Simulation summary

Experimentally, MnO2 (P42/mnm) has an ordered moment of 2.34 μB (for Mn). Within r2SCAN+U, MnO2 (No. 63) is found to have a largest atomic moment of 2.39 μB, a magnetisation of 0.00 T and a lead of parallel spins over the best other order of -19 meV per magnetic atom. Within DFT-r2SCAN, L12 TiCo3 (No. 221) is found to have a largest atomic moment of 1.33 μB, a magnetisation of 0.71 T and a size of the spin polarisation at Fermi level of 93 %. Eu2ZrNb2O10 (No. 15) was studied in DFT-r2SCAN (remark: the magnetic order is undecided), where its largest atomic moment equals 5.96 μB and its magnetisation equals 0.75 T. FeTlAs (No. 123) was studied in DFT-r2SCAN, where its largest atomic moment equals 2.89 μB, its magnetisation equals 0.00 T, its size of the spin polarisation at Fermi level equals 0.0 % and its lead of parallel spins over the best other order equals -182 meV per magnetic atom. KNiVO4 (No. 33) was studied in DFT-r2SCAN, where its largest atomic moment equals 1.57 μB, its magnetisation equals 0.00 T and its lead of parallel spins over the best other order equals -20 meV per magnetic atom. Within r2SCAN+U, Cs2NaCrF6 (No. 225) (remark: the magnetic order is undecided) is found to have a largest atomic moment of 2.43 μB, a magnetisation of 0.21 T and a lead of parallel spins over the best other order of 0.0 meV per magnetic atom. Measurements on KCoF3 (Pm-3m) find an ordered moment of 3.33 μB (powder, for Co, neutron diffraction). cubic perovskite KCoF3 was studied in r2SCAN+U, where its largest atomic moment equals 2.63 μB, its magnetisation equals 0.00 T and its lead of parallel spins over the best other order equals -51 meV per magnetic atom. Li2FeO3 (No. 15) was studied in r2SCAN+U, where its largest atomic moment equals 3.41 μB, its magnetisation equals 0.00 T and its lead of parallel spins over the best other order equals -11 meV per magnetic atom. Within r2SCAN+rVV10, KCuFe2Se4 (No. 3) is found to have a largest atomic moment of 3.29 μB, a magnetisation of 0.00 T and a lead of parallel spins over the best other order of -388 meV per magnetic atom. Ta4Fe3 (No. 191) was studied in DFT-r2SCAN, where its largest atomic moment equals 2.09 μB, its magnetisation equals 0.54 T, its size of the spin polarisation at Fermi level equals 22 % and its lead of parallel spins over the best other order equals 11 meV per magnetic atom. Within DFT-PBE, Sc4SiTe2 (No. 140) is found to have a largest atomic moment of 0.25 μB, a magnetisation of 0.13 T, a size of the spin polarisation at Fermi level of 26 % and a lead of parallel spins over the best other order of 5 meV per magnetic atom. Within DFT-r2SCAN, NaEuAsS4 (No. 40) is found to have a largest atomic moment of 6.77 μB, a magnetisation of 0.00 T and a lead of parallel spins over the best other order of -5 meV per magnetic atom. Mn2Ni6H (No. 164) was studied in DFT-r2SCAN, where its largest atomic moment equals 3.61 μB, its magnetisation equals 1.38 T, its size of the spin polarisation at Fermi level equals 49 % and its lead of parallel spins over the best other order equals 61 meV per magnetic atom. Within DFT-PBE, VCrPt6 (No. 225) is found to have a largest atomic moment of 2.84 μB, a magnetisation of 0.38 T, a size of the spin polarisation at Fermi level of 65 % and a lead of parallel spins over the best other order of 31 meV per magnetic atom. UFeSi2 (No. 11) was studied in DFT-r2SCAN, where its largest atomic moment equals 1.98 μB, its magnetisation equals 0.00 T and its size of the spin polarisation at Fermi level equals 0.0 %. Within r2SCAN+U, RbFe2F7 (No. 46) is found to have a largest atomic moment of 4.03 μB, a magnetisation of 0.00 T and a lead of parallel spins over the best other order of -111 meV per magnetic atom. LiTiTe2 (P-3m1) was studied in r2SCAN+D4, where its largest atomic moment equals 0.93 μB, its magnetisation equals 0.12 T, its size of the spin polarisation at Fermi level equals 100 % and its lead of parallel spins over the best other order equals 2 meV per magnetic atom. Within r2SCAN+rVV10, AgFeCrF7 (No. 36) is found to have a largest atomic moment of 3.98 μB, a magnetisation of 0.00 T and a lead of parallel spins over the best other order of -103 meV per magnetic atom. Within r2SCAN+U, CoRuSbO6 (No. 102) is found to have a largest atomic moment of 2.46 μB and a magnetisation of 0.00 T. LiGd6ZnAl2 (No. 35) was studied in DFT-PBE, where its largest atomic moment equals 7.49 μB, its magnetisation equals 2.07 T, its size of the spin polarisation at Fermi level equals 7 % and its lead of parallel spins over the best other order equals 21 meV per magnetic atom. Within r2SCAN+U, CdNiF5 (No. 15) is found to have a largest atomic moment of 0.91 μB, a magnetisation of 0.00 T and a lead of parallel spins over the best other order of -6 meV per magnetic atom. Within r2SCAN+rVV10, MnNi6BeTe (No. 38) (remark: the magnetic order is undecided) is found to have a largest atomic moment of 3.59 μB, a magnetisation of 0.65 T, a size of the spin polarisation at Fermi level of 48 % and a lead of parallel spins over the best other order of 0.0 meV per magnetic atom. Within DFT-r2SCAN, Bi2MnS4 (C2/m) is found to have a largest atomic moment of 4.34 μB, a magnetisation of 0.00 T and a lead of parallel spins over the best other order of -14 meV per magnetic atom. Within DFT-r2SCAN, MnAg7O2 (No. 12) is found to have a largest atomic moment of 2.95 μB, a magnetisation of 0.00 T, a size of the spin polarisation at Fermi level of 0.0 % and a lead of parallel spins over the best other order of -60 meV per magnetic atom. Within DFT-r2SCAN, CoPd8 (I4/mmm) is found to have a largest atomic moment of 2.36 μB, a magnetisation of 0.42 T, a size of the spin polarisation at Fermi level of 48 % and a lead of parallel spins over the best other order of 63 meV per magnetic atom. Within r2SCAN+D4, V2Pt3 (C2/m) is found to have a largest atomic moment of 1.53 μB, a magnetisation of 0.00 T and a size of the spin polarisation at Fermi level of 0.0 %. Within DFT-r2SCAN, Eu2BS3Br (Ama2) is found to have a largest atomic moment of 6.85 μB, a magnetisation of 0.83 T and a lead of parallel spins over the best other order of 6 meV per magnetic atom. In the lab, LaCu3Cr4O12 (Im-3) shows an ordered moment of 1.6 μB (for Cr, 5 K, neutron powder diffraction). quadruple perovskite LaCu3Cr4O12 was studied in r2SCAN+U, where its largest atomic moment equals 2.24 μB, its magnetisation equals 0.00 T and its lead of parallel spins over the best other order equals -111 meV per magnetic atom. Within DFT-r2SCAN, CrTaO2(OH)4 (No. 1) is found to have a largest atomic moment of 2.37 μB, a magnetisation of 0.00 T and a lead of parallel spins over the best other order of -3 meV per magnetic atom. MnFeB (No. 127) was studied in DFT-r2SCAN, where its largest atomic moment equals 2.75 μB, its size of the spin polarisation at Fermi level equals 21 % and its lead of parallel spins over the best other order equals 52 meV per magnetic atom. Within DFT-r2SCAN, hexagonal NiSe (No. 194) is found to have a largest atomic moment of 1.13 μB, a magnetisation of 0.00 T and a lead of parallel spins over the best other order of -179 meV per magnetic atom. Within DFT-r2SCAN, EuNiSi3 (I4mm) is found to have a largest atomic moment of 6.66 μB, a magnetisation of 0.96 T, a size of the spin polarisation at Fermi level of 30 % and a lead of parallel spins over the best other order of 5 meV per magnetic atom.